Calculated properties

| Formula | Symmetry | System | Theory | Remark | Result | experiment |
|---|---|---|---|---|---|---|
| ferroelectric NaNO₂ | - | -1.6% strain applied along the [001] axis | BLYP+D3(BJ) | - | calculated min. direct gap 2.513 eV | unstrained NaNO2 (Imm2): optical gap = 3.14 eV (single crystal, 298 K, approximate, optical absorption edge) |
| orthorhombic SnSi | Pmma | - | DFT-LDA | - | lowest optical-branch frequency at the BZ center (negative for an imaginary mode) 57.63 cm^-1 | - |
| alpha-AlLiO₂ | - | - | GW (G0W0@PBE) | - | calculated bandgap 8.94 eV | - |
| rhombohedral NbTaNa₂O₆ | R3̄ | - | DFT (PBEsol) | - | volume 11.9 Å^3/atom | - |
| hcp Cd | P63/mmc | - | DFT-LDA | - | volume 19.8 Å^3/atom | volume = 21.59 Å³/atom (diffraction) |
| LaScO3 | P3m1 | - | GW (G0W0@PBE) | - | calculated min. direct gap 5.452 eV | LaScO3 (Pnma): band gap = 6.0 eV (onset of optical conductivity) |
| 1T-SnSe2 | P-3m1 | +1.5% uniaxial strain along [1-100], other dimensions held | PBE+D3(BJ) | - | calculated min. direct gap 0.708 eV | unstrained SnSe2 (CdI2 type, P-3m1): smallest direct gap = 1.62 eV (single crystal, 300 K, forbidden direct transitions, optical absorption edge) |
| B2 FeCo | Pm3̄m | - | RPBE | - | total magnetic moment per atom 2.33 μB/atom | saturation moment per atom = 2.4 μB (nearly complete atomic order) |
| HfCo4Al8 | I4/mmm | +1.5% biaxial strain in the (110) plane | MACE-MPA-0 (machine-learned potential) | - | elastic strain energy 5.371 meV per atom; average in-plane normal stress (+ tensile, − compressive) 4.060 GPa | - |
| tetragonal HfVCN | P4/mmm | - | revPBE | doubtful | largest atomic spin magnetic moment 0.214 μ_B | - |
| SnSi2O6 | C2 | +3% uniaxial strain along [100] | DFT (PBEsol) | without LO-TO splitting | highest Γ-point phonon frequency 1049 cm^-1 | - |
| orthorhombic AlGa₆Sb₇ | Imm2 | P = 3 GPa | DFT (PBEsol) | - | calculated bandgap 0.49 eV | - |